{"compound": "L12 Fe3Pt", "space_group": "Pm-3m, no. 221", "system": "+1% biaxial strain in the (111) plane", "method": "OFR2", "magnetic moment [μB per atom]": 2.17, "experiment": "unstrained Fe0.75Pt0.25 (Pm-3m): saturation moment per atom = 2.15 μB"}